Crystal & Space group & Method & λep & experimental value \\
\hline
RbBi2 & Fd-3m & linear response in PBEsol & 0.91 & electron–phonon coupling constant 0.82 (single crystal, by McMillan's formula, McMillan formula from measured Tc and calorimetric Debye temperature) \\
RbCaAg2Te4 & I4mm & linear response in PBEsol & 0.32 & - \\
Ru2ZrGa & Fm-3m & linear response in PBEsol & 0.43 & - \\
Ta4RuP & P4/mcc & linear response in PBEsol & 1.57 & - \\